GaMn2ZrHf3Sb2 (space group Amm2) by r²SCAN (remark: not the ground state) → Poisson's ratio (Hill average) 0.332, longitudinal speed of sound in a polycrystal 3.882 km/s, transverse speed of sound in a polycrystal 1.945 km/s, elastic Debye temperature 235.6 K
AgCuCo6 (space group Pmm2) by r²SCAN → Poisson's ratio (Hill average) 0.333, longitudinal speed of sound in a polycrystal 5.353 km/s, transverse speed of sound in a polycrystal 2.681 km/s, elastic Debye temperature 393.9 K
L12 Ni3Sn (space group Pm-3m) by r²SCAN → Poisson's ratio (Hill average) 0.297, longitudinal speed of sound in a polycrystal 5.579 km/s, transverse speed of sound in a polycrystal 2.997 km/s, elastic Debye temperature 428.3 K
ordered AmAs0.75P0.25 (space group Pm-3m) by PBEsol → Poisson's ratio (Hill average) 0.250, longitudinal speed of sound in a polycrystal 3.605 km/s, transverse speed of sound in a polycrystal 2.082 km/s, elastic Debye temperature 238.6 K
ZnSe (zinc selenide) (space group Fm-3m) by HSE06 → Poisson's ratio (Hill average) 0.269, longitudinal speed of sound in a polycrystal 4.652 km/s, transverse speed of sound in a polycrystal 2.615 km/s, elastic Debye temperature 324.9 K; vs measured: ZnSe (F-43m): longitudinal speed of sound 4.37 km/s, transverse speed of sound 2.46 km/s, Debye temperature 278.5 K (from elastic constants, ultrasonic elastic constants at low temperature); ZnSe (sphalerite, F-43m): Poisson's ratio 0.28 (CVD material)
CoAsTe (space group P213) by PBEsol → Poisson's ratio (Hill average) 0.214, longitudinal speed of sound in a polycrystal 5.453 km/s, transverse speed of sound in a polycrystal 3.288 km/s, elastic Debye temperature 418.6 K
Cu4MnZr (space group F-43m) by LDA → Poisson's ratio (Hill average) 0.326, longitudinal speed of sound in a polycrystal 5.347 km/s, transverse speed of sound in a polycrystal 2.716 km/s, elastic Debye temperature 387.0 K
elpasolite CuNaRb2F6 by PBEsol → Poisson's ratio (Hill average) 0.271, longitudinal speed of sound in a polycrystal 4.321 km/s, transverse speed of sound in a polycrystal 2.421 km/s, elastic Debye temperature 327.1 K
NiCoFe2 (space group Pmmm) by PBEsol → Poisson's ratio (Hill average) 0.322, longitudinal speed of sound in a polycrystal 5.721 km/s, transverse speed of sound in a polycrystal 2.932 km/s, elastic Debye temperature 442.9 K
CoUSr2O6 (space group Fm-3m) by PBEsol → Poisson's ratio (Hill average) 0.348, longitudinal speed of sound in a polycrystal 5.356 km/s, transverse speed of sound in a polycrystal 2.587 km/s, elastic Debye temperature 364.2 K
CoFe3B4 (space group Cm) by PBEsol → Poisson's ratio (Hill average) 0.335, longitudinal speed of sound in a polycrystal 7.486 km/s, transverse speed of sound in a polycrystal 3.733 km/s, elastic Debye temperature 632.9 K
PbSn3Au2Sr3 (space group Cm) by r²SCAN → Poisson's ratio (Hill average) 0.314, longitudinal speed of sound in a polycrystal 3.046 km/s, transverse speed of sound in a polycrystal 1.587 km/s, elastic Debye temperature 170.7 K
rock-salt hafnium nitride (space group Fm-3m) by LDA → Poisson's ratio (Hill average) 0.256, longitudinal speed of sound in a polycrystal 6.130 km/s, transverse speed of sound in a polycrystal 3.509 km/s, elastic Debye temperature 519.5 K; vs measured: Poisson's ratio 0.25 (cubic), Debye temperature 421 K (B1, calorimetric, computed per mole of metal atoms only, low-temperature specific heat)
Sc2YGdO6 (space group Pmn21) by r²SCAN → Poisson's ratio (Hill average) 0.286, longitudinal speed of sound in a polycrystal 7.152 km/s, transverse speed of sound in a polycrystal 3.918 km/s, elastic Debye temperature 562.2 K
ordered Mg0.75Hg0.25Se (space group P-43m) by r²SCAN → Poisson's ratio (Hill average) 0.350, longitudinal speed of sound in a polycrystal 3.994 km/s, transverse speed of sound in a polycrystal 1.917 km/s, elastic Debye temperature 214.0 K
CaCu3Ge4O12 (space group Im-3) by B3LYP → Poisson's ratio (Hill average) 0.247, longitudinal speed of sound in a polycrystal 8.011 km/s, transverse speed of sound in a polycrystal 4.644 km/s, elastic Debye temperature 720.6 K